Formula	Symmetry	Functional	Remark	Formation energy [eV/atom]	lab value
ordered Sn0.5Ge0.5	#13	PBE	-	0.16	-
FeLiF4	#65	WC	not the ground state	-2.36	-
MgHg3S2Te2	P3m1	PBE+D3(BJ)	-	-0.48	-
GaSb	Cmcm	PBEsol	-	0.00	GaSb (F-43m): formation enthalpy = -41.9 kJ/mol
fluorite-type Al2Pt	-	RPBE	-	-0.85	formation enthalpy = -252 kJ/mol (quoted from the de Boer and Pretorius compilations)
PbSiGe2	#156	PBEsol	-	0.26	-
Ga9Co3Mg2	#63	PBE	-	-0.18	-
YSi2TaO8	#119	PBEsol	-	-3.07	-
ZrSSe	#12	PBE+D3(BJ)	-	-1.52	-
ordered PbZr0.5Ti0.5O3	#160	r2SCAN	doubtful: it includes the strain energy of another functional's geometry	-2.66	-
ordered Zr0.2Ti0.8N	#87	r2SCAN	-	-1.94	-
ordered Ge0.625Si0.375	#160	LAK	doubtful: it includes the strain energy of another functional's geometry	0.04	-
Sb2PClI2	Pmc21	r2SCAN+D3(BJ)-ATM	doubtful: it includes the strain energy of another functional's geometry	-0.38	-
GaIr2Sb	#187	PBE	-	-0.22	-
SnSiO4	P21	MACE-MPA-0 (machine-learned potential)	-	-2.21	-
NaBiZr2O6	Amm2	PBE	-	-2.56	-